[r2SCAN] Tl3AsO4 [P63]: Tl s character of the valence band edge = 40 %
[HSEsol] MgZn2P2 [P42/nmc]: computed direct band gap = 1.81 eV, D_calc = 3.78 g cm⁻³, formation energy with respect to competing phases = 45 meV atom⁻¹
[r2SCAN] MnCo3Ge2 [P-3m1]: D_calc = 8.91 g cm⁻³, formation energy with respect to competing phases = 30 meV atom⁻¹, atomization energy per atom = 4.38 eV per atom, DOS at E_F = 0.28 per eV per atom
[PBE] orthorhombic SrFe2As2 [Fmmm]: net magnetic moment μ = 0.0 μ_B/atom
[r2SCAN] CoFeO(AsO4) [C2/c]: maximum altermagnetic spin splitting = 0.31 eV, average AM spin splitting = 0.063 eV, altermagnetic (AM) stabilisation energy ΔE = min(E_non-AM) − min(E_AM) = 80.2 meV per magnetic atom
[r2SCAN+rVV10] Na2O2·2H2O [C2/m]: D_calc = 2.13 g cm⁻³, formation energy with respect to competing phases = 71 meV atom⁻¹, atomization energy per atom = 3.46 eV per atom
[r2SCAN] Sn3CdAu [R-3m, #166]: net magnetic moment μ = 0.0 μ_B/atom
[the RPA on the volume (on PBEsol's orbitals)] SnAlNaO4 [P-6, #174]: RPA atomic volume = 10.59 Å³ per atom
[r2SCAN] GaNb2C MAX phase [P6_3/mmc, #194]: computed energy gap = 0.0 eV
[r2SCAN+U+rVV10] Fe3OCl6 [Amm2]: V/N = 23 Å³ per atom
[r2SCAN+U] NiMnTc2O6 [R3]: maximum local magnetic moment = 4.04 μB, μ_0M_s = 0.11 T, energy gain of the FM state over the most stable alternative spin configuration = -169 meV per magnetic atom
[PBE] PdLaGe [P6_3/mmc, #194]: formation energy per atom = -0.9 eV per atom
[HSE06] aragonite-type AmBO3: computed direct band gap = 3.48 eV
[HSE06+D3] Cu3CaAs2 [R-3m, #166]: D_calc = 6.28 g cm⁻³, formation energy with respect to competing phases = 165 meV atom⁻¹
[r2SCAN] LuAu2Al [Fm-3m]: net magnetic moment μ = 0.0 μ_B/atom
[PBE] MgI2O6 [P2_1, #4]: V/N = 16 Å³ per atom
[r2SCAN] V2LiH4 [C2/m, #12]: formation energy per atom = -0.2 eV per atom
[vdW-DF-cx] PdHgSe2 [C2/m, #12]: net magnetic moment μ = 0.0 μ_B/atom
[r2SCAN+D4] SCl5PO [P-1, #2], anion: Cl: hydrolysis energy (forming HCl) = -0.72 eV per H₂O
[r2SCAN+U] Mn3Ni2O8 [C2/m, #12]: net magnetic moment μ = 0.4 μ_B/atom
[r2SCAN+rVV10] RbSrCl3 [Pnma]: computed direct band gap = 5.78 eV
[r2SCAN+U] VO2 [P2_1, #4]: V/N = 10 Å³ per atom; vs observed: VO2 (P21/c): volume = 9.79 Å³/atom (diffraction)
[G0W0@r2SCAN] LiBePO4 [I-4]: computed direct–fundamental quasiparticle gap difference (G₀W₀, electron–hole interaction neglected) = 0.56 eV
[r2SCAN+U] CoCuF6 [C2/c, #15]: formation energy with respect to competing phases = 12 meV atom⁻¹
[PBE] V3P [Pm-3n]: net magnetic moment μ = 0.0 μ_B/atom
[r2SCAN] BaScBO6C [R3c, #161]: formation energy per atom = -2.8 eV per atom
[r2SCAN+U] GaFeMnO4 [Imma, #74]: formation energy per atom = -1.9 eV per atom
[r2SCAN] AlMgLiF6 [P-31c, #163]: formation energy per atom = -3.7 eV per atom
[r2SCAN] Mn2Ir4CuGa [R-3m]: formation energy per atom = -0.3 eV per atom
[PBE] La3URu4 [I-43m]: formation energy per atom = 0.0 eV per atom
[r2SCAN] RuPdAl2 [Fm-3m]: G-modulus = 96 GPa, Young modulus = 247 GPa
[r2SCAN] BePt2Zr2Si [Pmc2_1, #26]: V/N = 16 Å³ per atom